Calculated properties

| compound | space group | system | measured | functional | remark | result |
|---|---|---|---|---|---|---|
| monoclinic In$_2$MgO$_2$Cl$_4$ | C2/m | gap: HSE06, wavelength: 589, thickness: 500 | - | r²SCAN with independent particles and HSE06's gap, at 589 nm | - | refractive index at 589 nm, if that lies below the direct gap 1.85; birefringence at 589 nm, if that lies below the direct gap 0.059 |
| monoclinic RhLiF$_4$ | P2$_1$/c | - | - | HSE06 hybrid DFT | - | energy of formation -2.2 eV per atom |
| L13 CuPt$_3$ | - | - | - | r2SCAN meta-GGA | - | volume 14 Å³ per atom |
| cubic Ir$_2$Th | Fd$\bar{3}$m | - | volume = 18.73 Å³/atom (diffraction) | DFT (PBE) | - | volume 19 Å³ per atom |
| PdGa | Pm-3m | - | - | r2SCAN meta-GGA | - | net moment 0.0 μB per atom |
| orthorhombic Cu$_2$LiI$_3$ | Imm2 | - | - | r²SCAN+rVV10 | - | net moment 0.0 μB per atom |
| tetragonal Rh$_4$Ge$_5$ | P$\bar{4}$c2 | - | - | r2SCAN meta-GGA | - | density 8.93 g/cm³; energy above competing phases 5 meV/atom; cohesive energy 5.06 eV/atom; states at Fermi level 0.06 per eV per atom |
| Pt2Ga3 | P-3m1 | - | - | PET-OMat, on slabs that it relaxed and DFT didn't | - | mean surface energy of the equilibrium shape, from slabs that a learned potential alone relaxed 0.77 J/m²; share of the equilibrium shape on its main form of face, from slabs that a learned potential alone relaxed 64 %; flatness of the equilibrium shape, from slabs that a learned potential alone relaxed 1; elongation of the equilibrium shape, from slabs that a learned potential alone relaxed 1.14; sphericity of the equilibrium shape, from slabs that a learned potential alone relaxed 0.90 |
| Si: the Si(001) surface with 3 Si added, structure 4d17a4 | - | - | - | PBEsol | - | energy from the start -0.23 eV |
| HfO2: polar orthorhombic HfO2 with 1 O and 2 Ti added, and 2 Hf removed, in charge state −2, structure 2317b7 | - | - | - | r2SCAN meta-GGA | - | energy from the start -0.40 eV |
| cubic BN doped with beryllium to a concentration of 10^17.9 cm⁻³ and grown at 1300 °C and anion share 0.9 | - | - | - | r²SCAN | - | log10 of the holes per cm³ 17.30; log10 of the solubility per cm³ 18.88; supersaturation -0.602 eV |
| tetragonal RuNiNdAsP | P4/nmm | - | - | r2SCAN meta-GGA | 4f levels left out | computed band gap 0.0 eV |